Calculated properties

Task: estimate the DFT-HSE06 result for Y17Zr6MoO36 in P1.
Answer: calculated bandgap 1.4 eV

Task: estimate the DFT-r2SCAN result for Sc5Ga3 in C2/m.
Answer: calculated bandgap 0.0 eV

Q: What does DD-r2SCANH with spin-orbit coupling give for ZnGa2GeN4 in No. 121?
A: The calculated bandgap is 3.4 eV.
Measurements on ZnGa2GeN4 (alloy, P63mc) find a band gap of 3.02 eV.

Task: estimate the GW (G0W0 from r2SCAN) result for CaSnO3 (calcium tin oxide) in No. 62 (start: r²SCAN).
Answer: calculated bandgap 4.8 eV
As measured, it has a band gap of 4.6 eV (powder, diffuse reflectance).

Task: estimate the DFT-r2SCAN result for Rh6ZnIn5 intermetallic in No. 65.
Answer: calculated bandgap 0.0 eV

Q: What does DFT-HSE06 give for K3Na2AuP2 (potassium sodium gold phosphide) in No. 194?
A: The calculated bandgap is 1.3 eV.

Task: estimate the DFT-r2SCAN result for Ti3O (titanium oxide) in No. 163.
Answer: calculated bandgap 0.0 eV

Task: estimate the DFT-HSE06 result for Sr2Bi2Se5 (strontium bismuth selenide) in No. 164.
Answer: calculated bandgap 1.1 eV